According to DFT-PBEsol, a sheet of TaS2 has a workfunction of 5.06 eV.

At the DFT-PBEsol level, Hf3NbN4 (No. 12) (-2.4% biaxial strain in the (010) plane) shows a longest N–neighbour distance in the first coordination sphere of 2.254 Å and an out-of-plane strain normal to (010) of 1.797 %.

According to DFT-PBEsol, TiAl3-type TaGa3 (-1% biaxial strain in the (001) plane) (remark: without LO-TO splitting) has a top zone-centre optical mode of 240 cm-1.

Measurements on unstrained La4Rh3 (I-43d) find a volume of 25.70 Å³/atom (diffraction). According to DFT-PBE, La4Rh3 (No. 220) (+0.5% biaxial strain in the (110) plane) has a V/N of 26.4 A^3/atom.

According to DFT-PBE, VWCO (No. 156) has a V/N of 11.7 A^3/atom.

When CdS (F-43m) is measured, the highest zone-centre phonon is 246 cm⁻¹ (film, 4.1 nm, 100 K, in situ resonant Raman). At the DFT-PBE level, wurtzite CdS (remark: without LO-TO splitting) shows a top zone-centre optical mode of 280 cm-1.

According to revPBE, AgAuO (No. 123) has a V/N of 17.1 A^3/atom.

According to DFT (LDA), Mo3WS8 (Imm2) (remark: doubtful: it includes the strain energy of another functional's geometry) has a ΔH_f of -1.07 eV atom⁻¹.

According to DFT (LDA), LiMg2Mn3O8 (No. 160) has a total magnetic moment per atom of 0.57 Bohr magnetons per atom.

At the DFT-r2SCAN level, ZrNbN2 (No. 123) (+1.2% biaxial strain in the (001) plane) shows a mean density of states in a window of roughly ±0.2 eV centred on E_F of 0.456 states/eV per atom and a mean biaxial stress (tension positive) of 7.048 GPa.

At the DFT-PBEsol level, Sc2In2GaN5 (No. 8) (+4.5% shear strain between [100] and [010]) shows an effective mass of electrons of 0.20 m_e.

According to DFT (LDA), Mn3Fe3SnGe (P-6m2) (at 10 GPa) has a total magnetic moment per atom of 1.20 Bohr magnetons per atom.

According to GFN1-xTB (tight binding), SnSi7 (No. 25) has a V/N of 23.0 A^3/atom.

At the rSCAN level, Al3As2Sb (P3m1) shows a harmonic mean of the directional hole effective masses of 0.253 m_e.

According to DFT-PBE, HfZr2TiO8 (No. 35) (+2.4% biaxial strain in the (001) plane, other dimensions held) has a mean nearest-neighbour distance of 2.042 Å, a shortest Hf–X distance (X in the first shell) of 2.099 Å and a longest Hf–neighbour distance in the first coordination sphere of 2.149 Å.

Measurements on TiO2 (anatase, I41/amd) find a band gap of 3.2 eV (bulk value). At the PBE+D3(BJ) level, TiO2 (No. 164) shows a theoretical band gap of 2.46 eV.

According to DFT-PBEsol, NiAgPt2 (No. 123) has a mean density of states in a window of roughly ±0.2 eV centred on E_F of 1.051 states/eV per atom, a Fermi-surface average of v_F of 3.416 10⁵ m/s, a spin polarisation in the vicinity of the Fermi level of -29.52 % and a highest spin moment of any atom of 0.711 Bohr magnetons.

At the DFT-PBEsol level, InGa2AlO6 (No. 146) (R3 order with 54% unlike pairs) shows a V/N of 10.1 A^3/atom.

According to GFN1-xTB (tight binding), Si4Ge3C (No. 215) (+3% uniaxial strain along [111]) has a V/N of 19.8 A^3/atom.

At the DFT-PBEsol level, Mg2CdZnO4 (No. 6) shows an effective mass of electrons of 0.24 m_e.

According to DFT-PBE, Ba2FeNbO6 (No. 38) (-0.5% biaxial strain in the (001) plane) has a mean density of states in a window of roughly ±0.2 eV centred on E_F of 0.237 states/eV per atom, a spin polarisation in the vicinity of the Fermi level of -54.17 %, a highest spin moment of any atom of 3.565 Bohr magnetons, a ΔE vs. the undeformed cell of 0.652 meV/atom and a mean biaxial stress (tension positive) of -1.205 GPa.

At the DFT-PBEsol level, Be4HfTi3Si4 (P2/m) (+1.5% shear strain between [010] and [001]) shows a mean density of states in a window of roughly ±0.4 eV centred on E_F of 0.275 states/eV per atom, a ΔE vs. the undeformed cell of 1.194 meV/atom and a shear component of the stress tensor of 1.995 GPa.

At the DFT-PBE level, TaNbAsP (No. 44) (+0.5% biaxial strain in the (100) plane) shows a theoretical band gap of 0.00 eV.

According to TPSS, VTaC2 (No. 166) (+2.25% uniaxial strain along [0001], other dimensions held) has a theoretical band gap of 0.00 eV.

According to DFT-PBE, Mn2PAs (No. 31) (remark: doubtful: it includes the strain energy of another functional's geometry) has a ΔH_f of -0.44 eV atom⁻¹.

At the SevenNet-l3i5+D3(BJ) (machine-learned potential) level, InAl3As4 (Cm) (-2% uniaxial strain along [001]) shows a V/N of 24.0 A^3/atom.

At the DFT (LDA) level, GeSi4C (Imm2) (+1% uniaxial strain along [001]) shows a mean density of states in a window of roughly ±0.2 eV centred on E_F of 0.057 states/eV per atom, a ΔE vs. the undeformed cell of 0.796 meV/atom and a σ (uniaxial, tension positive) of 1.530 GPa.

According to rigid-ion Morse (force field), MgCoO2 (No. 156) (remark: not the ground state; without LO-TO splitting) has a top zone-centre optical mode of 609 cm-1.

At the DFT (LDA) level, WSSe (No. 160) shows a V/N of 18.1 A^3/atom.

According to PW91, CoVSe4 (Cmmm) (remark: without LO-TO splitting) has a top zone-centre optical mode of 271 cm-1.

According to PBE+U, K3NiF5 (No. 127) has a theoretical lowest unoccupied minus highest occupied band energy on the Brillouin-zone sampling grid (can exceed the band gap, 0 if smaller than 0.1 eV) of 3.25 eV.

According to DFT-PBEsol, Sc2AlN3 (P-3m1) (-1% uniaxial strain along [11-20]) has a ΔE vs. the undeformed cell of 1.325 meV/atom and a σ (uniaxial, tension positive) of -3.974 GPa.